At the TPSS level, NaZr2PTe2 (space group R-3m, rhombohedral) shows an electronic density of states near the Fermi level (within about 0.2 eV) of 0.291 states/eV per atom.
According to HSE06 hybrid DFT, PbGeSi3 (space group R3m, rhombohedral) (fixed SnGeSi3 cell) has an electronic density of states near the Fermi level (within about 0.2 eV) of 0.091 states/eV per atom.
At the HSE06 hybrid DFT level, SrMgIn3 intermetallic (space group I-4m2, tetragonal) shows an electronic density of states near the Fermi level (within about 0.2 eV) of 0.219 states/eV per atom.
According to GAM, CoCuPd8 intermetallic (space group Cmmm, orthorhombic) has an electronic density of states near the Fermi level (within about 0.2 eV) of 1.537 states/eV per atom, a near-E_F spin polarization of -66.42 % and a maximum spin magnetic moment on a single atom of 2.285 Bohr magnetons.
According to WC, the cobalt nickel sulfide CoNi3S4 (space group P-43m, cubic) has an electronic density of states near the Fermi level (within about 0.2 eV) of 0.846 states/eV per atom, a near-E_F spin polarization of 13.25 % and a maximum spin magnetic moment on a single atom of 0.829 Bohr magnetons.
According to HSE06 hybrid DFT, Sr2CaAl (space group P4mm) has an electronic density of states near the Fermi level (within about 0.2 eV) of 0.642 states/eV per atom, an arithmetic mean of the Voigt and Reuss shear moduli of 13.60 GPa, a Young's modulus E in the Hill approximation of 33.08 GPa, a second-order elastic constant C11 of 37.81 GPa, a second-order elastic constant C12 of 8.15 GPa and a second-order elastic constant C13 of 14.00 GPa.
According to rev-vdW-DF2, aluminum monotelluride (AlTe) (space group P63/mmc, hexagonal) has an electronic density of states near the Fermi level (within about 0.2 eV) of 0.304 states/eV per atom, an avg. Fermi velocity v_F of 8.405 10⁵ m/s and a total energy with respect to the R3m structure of 155.9 meV atom⁻¹.
According to rSCAN, the lithium arsenide LiAs3 (space group C2/m, monoclinic) has an electronic density of states near the Fermi level (within about 0.2 eV) of 0.320 states/eV per atom and an avg. Fermi velocity v_F of 7.317 10⁵ m/s.
At the DFT-LDA level, the cobalt iron silicide Co2FeSi (space group Fm-3m, cubic) (uniaxially strained by -1.2% along [001]) shows an electronic density of states near the Fermi level (within about 0.2 eV) of 1.423 states/eV per atom, an avg. Fermi velocity v_F of 1.889 10⁵ m/s, a near-E_F spin polarization of -70.18 %, a maximum spin magnetic moment on a single atom of 2.460 Bohr magnetons, a strain energy of -0.081 meV atom⁻¹ and a uniaxial stress (tension positive) of -0.304 GPa. In the lab, unstrained Co2FeSi (L2_1 full Heusler, Fm-3m) shows an ordered moment of 2.6 μB (for Fe, 300 K, XMCD at L2).
At the DFT (PBEsol) level, the copper lead phosphide CuPb2P3 (space group Imm2, orthorhombic) shows an electronic density of states near the Fermi level (within about 0.2 eV) of 0.176 states/eV per atom, an arithmetic mean of the Voigt and Reuss shear moduli of 25.70 GPa, a Young's modulus E in the Hill approximation of 67.97 GPa, an isotropic Poisson ratio (VRH) of 0.322, a longitudinal acoustic velocity (polycrystalline average) of 3.867 km s⁻¹ and a v_t (polycrystal) of 1.980 km s⁻¹.
According to DFT-LDA, Ga3AlN2As2 (space group Pmm2) has an electronic density of states near the Fermi level (within about 0.2 eV) of 0.131 states/eV per atom.
According to rVV10, the zirconium tin selenide ZrSn2Se6 (space group C2/m, monoclinic) has an electronic density of states near the Fermi level (within about 0.2 eV) of 0.219 states/eV per atom, an arithmetic mean of the Voigt and Reuss shear moduli of 15.56 GPa, a Young's modulus E in the Hill approximation of 40.54 GPa and an isotropic Poisson ratio (VRH) of 0.302.
According to SOGGA, Y3AuZn2 intermetallic (space group P-3m1, trigonal) has an electronic density of states near the Fermi level (within about 0.2 eV) of 0.792 states/eV per atom.
At the HSE03 level, W2MoGeC4 (space group P3m1, trigonal) ((11-20) plane strained biaxially by +1%, remaining dimensions unchanged) shows an electronic density of states near the Fermi level (within about 0.2 eV) of 0.382 states/eV per atom, a strain energy of 4.065 meV atom⁻¹ and a half-trace of the in-plane stress tensor (compression negative) of 5.235 GPa.
At the HSE06 hybrid DFT level, SbRh3 (space group Pm-3m, cubic) ((001)-plane biaxial strain: -2.4%) shows an electronic density of states near the Fermi level (within about 0.2 eV) of 0.257 states/eV per atom, an avg. Fermi velocity v_F of 5.014 10⁵ m/s, a strain energy of 23.57 meV atom⁻¹ and a half-trace of the in-plane stress tensor (compression negative) of -10.99 GPa.
At the DFT (PBEsol) level, In2BSb3 (space group I-4m2) shows an electronic density of states near the Fermi level (within about 0.2 eV) of 0.145 states/eV per atom, an arithmetic mean of the Voigt and Reuss shear moduli of 22.02 GPa, a Young's modulus E in the Hill approximation of 58.21 GPa, a second-order elastic constant C11 of 77.20 GPa, a second-order elastic constant C12 of 40.18 GPa and a second-order elastic constant C13 of 42.21 GPa.
According to DFT-LDA, HfZr3N (space group Pm-3m) has an electronic density of states near the Fermi level (within about 0.2 eV) of 0.864 states/eV per atom.
At the SOGGA level, Nb2W2CN3 (space group Pmm2) shows an electronic density of states near the Fermi level (within about 0.2 eV) of 0.289 states/eV per atom.
According to DFT (PBEsol), HfZrMo2 (space group Fm-3m) (remark: doubtful: the average over energy may be far from the value at the Fermi level itself, and can even change the other way) has an electronic density of states near the Fermi level (within about 0.2 eV) of 1.647 states/eV per atom.
At the AM05 level, Ba5In (space group P4/mmm) (+2.4% biaxial strain in the (100) plane, other dimensions held) shows an electronic density of states near the Fermi level (within about 0.2 eV) of 1.489 states/eV per atom.
According to DFT (PBEsol), BaAl2Ga2 intermetallic (space group I4/mmm, tetragonal) has an electronic density of states near the Fermi level (within about 0.2 eV) of 0.257 states/eV per atom, a direction-averaged ω_p of 3.853 eV, a bare in-plane plasma frequency ω_p,ab of 4.303 eV, an intraband plasma frequency ω_p (E ∥ c) of 2.739 eV, a direction-averaged ρλ of 23.56 10⁻¹⁶ Ω m² and an in-plane ρλ product of 19.59 10⁻¹⁶ Ω m².
According to SCAN, FePt2Ni (space group P4/mmm) has an electronic density of states near the Fermi level (within about 0.2 eV) of 0.602 states/eV per atom, an avg. Fermi velocity v_F of 4.242 10⁵ m/s, a near-E_F spin polarization of -49.06 % and a maximum spin magnetic moment on a single atom of 3.472 Bohr magnetons.
According to vdW-DF-cx, HfTiZn intermetallic (space group P4/nmm, tetragonal) has an electronic density of states near the Fermi level (within about 0.2 eV) of 1.274 states/eV per atom.
According to r2SCAN meta-GGA, Fe2Rh intermetallic (space group Fd-3m, cubic) has an electronic density of states near the Fermi level (within about 0.2 eV) of 1.029 states/eV per atom, a near-E_F spin polarization of -74.89 % and a maximum spin magnetic moment on a single atom of 2.946 Bohr magnetons.